First-principles data

Sc5Se6 (C2/m) / r²SCAN, quasi-harmonic to first order / r2SCAN-calculated average linear thermal expansivity at room temperature 12.5 ppm/K / r2SCAN average linear TEC in the range 300–1000 K 13.4 ppm/K / mode-averaged Grüneisen parameter at room temperature calculated with the r²SCAN functional 1.45 / thermal pressure coefficient αK_T at room temperature calculated with r²SCAN 2.63 MPa/K
AlF3 (Cmcm) / r²SCAN, quasi-harmonic to first order / r2SCAN-calculated average linear thermal expansivity at room temperature 11.0 ppm/K / r2SCAN average linear TEC in the range 300–1000 K 13.6 ppm/K / mode-averaged Grüneisen parameter at room temperature calculated with the r²SCAN functional 0.66 / thermal pressure coefficient αK_T at room temperature calculated with r²SCAN 1.65 MPa/K
rhombohedral Sn₃GeTe₄ (R3m) / r²SCAN+rVV10, quasi-harmonic to first order / r2SCAN-calculated average linear thermal expansivity at room temperature 14.7 ppm/K / r2SCAN average linear TEC in the range 300–1000 K 14.9 ppm/K / mode-averaged Grüneisen parameter at room temperature calculated with the r²SCAN functional 1.20 / thermal pressure coefficient αK_T at room temperature calculated with r²SCAN 1.56 MPa/K
hexagonal Zr₁₀In₃Sn₃ intermetallic (P6̄2m) / r²SCAN+rVV10, quasi-harmonic to first order / r2SCAN-calculated average linear thermal expansivity at room temperature 8.2 ppm/K / r2SCAN average linear TEC in the range 300–1000 K 8.6 ppm/K / mode-averaged Grüneisen parameter at room temperature calculated with the r²SCAN functional 1.51 / thermal pressure coefficient αK_T at room temperature calculated with r²SCAN 2.68 MPa/K
Y3Ni6Ge2 (Im-3m) / r²SCAN, quasi-harmonic to first order / r2SCAN-calculated average linear thermal expansivity at room temperature 13.6 ppm/K / r2SCAN average linear TEC in the range 300–1000 K 14.4 ppm/K / mode-averaged Grüneisen parameter at room temperature calculated with the r²SCAN functional 1.89 / thermal pressure coefficient αK_T at room temperature calculated with r²SCAN 4.83 MPa/K
C15 CaNi2 (Fd-3m) / r²SCAN, quasi-harmonic to first order / r2SCAN-calculated average linear thermal expansivity at room temperature 14.8 ppm/K / r2SCAN average linear TEC in the range 300–1000 K 15.4 ppm/K / mode-averaged Grüneisen parameter at room temperature calculated with the r²SCAN functional 1.63 / thermal pressure coefficient αK_T at room temperature calculated with r²SCAN 4.30 MPa/K
tetragonal Cd₂SnSiAs₄ (I4̄) / r²SCAN+rVV10, quasi-harmonic to first order / r2SCAN-calculated average linear thermal expansivity at room temperature 5.2 ppm/K / r2SCAN average linear TEC in the range 300–1000 K 5.7 ppm/K / mode-averaged Grüneisen parameter at room temperature calculated with the r²SCAN functional 0.66 / thermal pressure coefficient αK_T at room temperature calculated with r²SCAN 0.99 MPa/K / axial thermal expansivity along a at room temperature from r²SCAN 6.9 ppm/K / coefficient of thermal expansion αb in the b direction at room temperature calculated with r2SCAN 6.9 ppm/K
orthorhombic scandium rhodium oxide (Sc₃RhO) (Cmcm) / r²SCAN, quasi-harmonic to first order / r2SCAN-calculated average linear thermal expansivity at room temperature 12.5 ppm/K / r2SCAN average linear TEC in the range 300–1000 K 13.5 ppm/K / mode-averaged Grüneisen parameter at room temperature calculated with the r²SCAN functional 1.89 / thermal pressure coefficient αK_T at room temperature calculated with r²SCAN 4.50 MPa/K
MgGaO(BO3) (Pnma) / r²SCAN, quasi-harmonic to first order / r2SCAN-calculated average linear thermal expansivity at room temperature 8.8 ppm/K / r2SCAN average linear TEC in the range 300–1000 K 10.6 ppm/K / mode-averaged Grüneisen parameter at room temperature calculated with the r²SCAN functional 1.43 / thermal pressure coefficient αK_T at room temperature calculated with r²SCAN 4.09 MPa/K / axial thermal expansivity along a at room temperature from r²SCAN 9.4 ppm/K / coefficient of thermal expansion αb in the b direction at room temperature calculated with r2SCAN 14.0 ppm/K
Y3GaO6 (Cmc21) / r²SCAN, quasi-harmonic to first order / r2SCAN-calculated average linear thermal expansivity at room temperature 8.5 ppm/K / r2SCAN average linear TEC in the range 300–1000 K 9.8 ppm/K / mode-averaged Grüneisen parameter at room temperature calculated with the r²SCAN functional 1.52 / thermal pressure coefficient αK_T at room temperature calculated with r²SCAN 3.73 MPa/K [experiment: linear thermal expansion coefficient = 10.7 10⁻⁶/K (polycrystal, 69.98% dense, 295 to 1273 K, dilatometry)]
ZrGeO4 (I41/a) / r²SCAN, quasi-harmonic to first order / r2SCAN-calculated average linear thermal expansivity at room temperature 4.8 ppm/K / r2SCAN average linear TEC in the range 300–1000 K 6.2 ppm/K / mode-averaged Grüneisen parameter at room temperature calculated with the r²SCAN functional 1.13 / thermal pressure coefficient αK_T at room temperature calculated with r²SCAN 3.18 MPa/K
rock-salt HfC / r²SCAN, quasi-harmonic to first order / r2SCAN-calculated average linear thermal expansivity at room temperature 5.6 ppm/K / r2SCAN average linear TEC in the range 300–1000 K 6.6 ppm/K / mode-averaged Grüneisen parameter at room temperature calculated with the r²SCAN functional 1.61 / thermal pressure coefficient αK_T at room temperature calculated with r²SCAN 4.05 MPa/K [experiment: linear thermal expansion coefficient = 6.6 10⁻⁶/K (fcc)]